Simulation summary

## Cd₇ZnS₅Se₃ [P3m1, trigonal]
AM05 results
calculated width of the largest electronic gap close to EF: 0.806 eV
calculated E_LUMO − E_HOMO: 0.806 eV

## K2PbZrSe4 [P2/m], neutral Se interstitial, 32-atom cell
CAM-B3LYP results
calculated width of the largest electronic gap close to EF: 4.182 eV
calculated E_LUMO − E_HOMO: 4.182 eV

## Al₄PAs₃ [I4̄2m, tetragonal]
r²SCAN+rVV10 results
calculated width of the largest electronic gap close to EF: 1.658 eV
calculated E_LUMO − E_HOMO: 1.658 eV

## Ga₂Al₉InP₆Sb₆ [P1, triclinic], close pair
DFT (LDA) results
calculated width of the largest electronic gap close to EF: 0.406 eV
calculated E_LUMO − E_HOMO: 0.406 eV

## CoC4N2H8O4 [C2/m], neutral H interstitial, 38-atom cell
HSE06+D3(BJ) results
remark: doubtful
calculated width of the largest electronic gap close to EF: 2.576 eV

## Y₂Sc₅InN₈ [C2/m, monoclinic]
r²SCAN+rVV10 results
calculated width of the largest electronic gap close to EF: 0.766 eV
calculated E_LUMO − E_HOMO: 0.766 eV

## Ca₉Sn₃O₂ [P3̄m1, trigonal], neutral Ca monovacancy (V(Ca)) (14-fold site), 28-atom cell
DFT-HSE06 results
calculated width of the largest electronic gap close to EF: 0.231 eV
calculated E_LUMO − E_HOMO: 0.231 eV
net spin magnetization integrated over the cell: 2 Bohr magnetons
highest spin moment of any atom: 0.032 Bohr magnetons

## gallium(II) iodide [C2/m, monoclinic], neutral Cu interstitial (Cuᵢ), 24-atom cell
HSE06+D3(BJ) results
calculated width of the largest electronic gap close to EF: 1.030 eV
calculated E_LUMO − E_HOMO: 0.000 eV

## niobium(V) oxide [C2/m, monoclinic], Pt substitutional on Nb (Pt(Nb)), 1 in 8
DFT-HSE06 results
calculated width of the largest electronic gap close to EF: 2.140 eV
calculated E_LUMO − E_HOMO: 2.140 eV
net spin magnetization integrated over the cell: 1 Bohr magnetons
highest spin moment of any atom: 0.479 Bohr magnetons
experiment: undoped Nb2O5 (amorphous): band gap = 3.4 eV

## AlBNP [Pmc2₁, orthorhombic], Ge substitutional on B (Ge(B)), 1 in 8
DFT-PBEsol results
calculated width of the largest electronic gap close to EF: 0.357 eV
calculated E_LUMO − E_HOMO: 0.000 eV

## wolframite-type indium vanadate, Br substitutional on O (Br(O)) (2-fold site), 1 in 16
r²SCAN+rVV10 results
remark: doubtful
calculated width of the largest electronic gap close to EF: 1.427 eV

## In₃Al₃PAs₅ [P1, triclinic], neutral interstitial Al (Alᵢ), 36-atom cell
DFT-HSE06 results
calculated width of the largest electronic gap close to EF: 0.721 eV
calculated E_LUMO − E_HOMO: 0.000 eV

## SrTiF6 [Fm-3m], V substituting for Ti, 1 in 4
DFT-HSE06 results
remark: doubtful
calculated width of the largest electronic gap close to EF: 3.331 eV

## RbAuC₂ [P4/mmm, tetragonal]
PBEsol+D3(BJ) results
calculated width of the largest electronic gap close to EF: 2.218 eV
calculated E_LUMO − E_HOMO: 2.218 eV

## InGa₇P₅As₃ [Cm, monoclinic]
DFT-HSE06 results
calculated width of the largest electronic gap close to EF: 1.911 eV
calculated E_LUMO − E_HOMO: 1.911 eV

## Ra₂YOsO₆ [Fm3̄m, cubic], S substitutional on O (S(O)), 1 in 18
DFT-HSE06 results
remark: not the ground state
calculated width of the largest electronic gap close to EF: 1.568 eV
calculated E_LUMO − E_HOMO: 1.568 eV
net spin magnetization integrated over the cell: 9 Bohr magnetons
highest spin moment of any atom: 2.194 Bohr magnetons

## HgMnF₆ [R3̄, rhombohedral], neutral F monovacancy (V(F)), 32-atom cell
DFT-PBEsol results
remark: doubtful
calculated width of the largest electronic gap close to EF: 0.758 eV

## chalcopyrite silver indium diselenide, vanadium substitutional on In, 1 in 8
DFT-r2SCAN results
calculated width of the largest electronic gap close to EF: 0.545 eV
calculated E_LUMO − E_HOMO: 0.545 eV
experiment: undoped AgInSe2 (I-42d): band gap = 1.2 eV

## Cu4Zn2Sn2SeS7 [Cc], far pair
DFT-HSE06 results
calculated width of the largest electronic gap close to EF: 1.237 eV
calculated E_LUMO − E_HOMO: 1.237 eV
energy of the pair relative to the two isolated defects: -0.016 eV

## In2Al3N5 [I-4m2], neutral N vacancy (site 3 of 3), 50-atom cell
DFT-HSE06 results
calculated width of the largest electronic gap close to EF: 2.798 eV
calculated E_LUMO − E_HOMO: 0.000 eV

## kesterite Cu2ZnGeS4 [I-4], B substituting for Cu (site 1 of 2), 1 in 8
DFT-HSE06 results
calculated width of the largest electronic gap close to EF: 1.577 eV
calculated E_LUMO − E_HOMO: 1.577 eV
experiment: undoped Cu2ZnGeS4 (I-4): band gap = 2.25 eV (single crystal, spectroscopic ellipsometry at room temperature)

## LiHg₂AlSe₄ [I4̄, tetragonal], Ag substitutional on Hg (Ag(Hg)) (site 1 of 2), 1 in 10
DFT-PBEsol results
calculated width of the largest electronic gap close to EF: 0.885 eV
calculated E_LUMO − E_HOMO: 0.000 eV

## Cd₃Zn₅S₆Te₂ [P3m1, trigonal], I substitutional on S (I(S)) (site 2 of 6), 1 in 18
DFT-HSE06 results
calculated width of the largest electronic gap close to EF: 0.795 eV
calculated E_LUMO − E_HOMO: 0.000 eV

## MgHg₂S₃ [Imm2, orthorhombic], In substitutional on Hg (In(Hg)), 1 in 10
DFT-HSE06 results
calculated width of the largest electronic gap close to EF: 1.438 eV
calculated E_LUMO − E_HOMO: 0.000 eV

## aluminum oxide [Pbcn, orthorhombic]
DFT (LDA) results
calculated width of the largest electronic gap close to EF: 5.715 eV
calculated E_LUMO − E_HOMO: 5.715 eV
experiment: Al2O3 (hR10, R-3c): band gap = 8.7 eV (ceramic, >99% purity)

## SnGe₅ [P1, triclinic], Si substitutional on Sn (Si(Sn)) (site 2 of 2), 1 in 6
DFT-HSE06 results
calculated width of the largest electronic gap close to EF: 0.363 eV
calculated E_LUMO − E_HOMO: 0.363 eV

## MgO2 [Pa-3], Ru substituting for Mg, 1 in 8
PBEsol+SOC results
remark: doubtful
calculated width of the largest electronic gap close to EF: 0.712 eV
experiment: MgO2 (Pa-3): optical gap = 4.41 eV (nanostructure, UV-Vis absorption)

## MnRh₂S₄ [I4₁/amd, tetragonal]
DD-r²SCANH results
calculated width of the largest electronic gap close to EF: 1.279 eV
calculated E_LUMO − E_HOMO: 1.279 eV
highest spin moment of any atom: 4.244 Bohr magnetons

## potassium tetrahydroborate [P4₂/nmc, tetragonal], Sn substitutional on B (Sn(B)), 1 in 8
DFT-HSE06 results
calculated width of the largest electronic gap close to EF: 3.225 eV
calculated E_LUMO − E_HOMO: 1.047 eV
net spin magnetization integrated over the cell: 1 Bohr magnetons
highest spin moment of any atom: 0.242 Bohr magnetons

## MgAlNO [Pca2₁, orthorhombic]
DD-RSH-CAM results
calculated width of the largest electronic gap close to EF: 5.663 eV
calculated E_LUMO − E_HOMO: 5.663 eV

## CdZn₄SSe₄ [I4̄m2, tetragonal], neutral interstitial S (Sᵢ), 30-atom cell
DD-r²SCANH results
calculated width of the largest electronic gap close to EF: 2.437 eV
calculated E_LUMO − E_HOMO: 2.437 eV

## HfVSi₂O₇ [C2, monoclinic], neutral O monovacancy (v(O)) (site 2 of 4), 33-atom cell
AK13 results
calculated width of the largest electronic gap close to EF: 1.775 eV
calculated E_LUMO − E_HOMO: 1.775 eV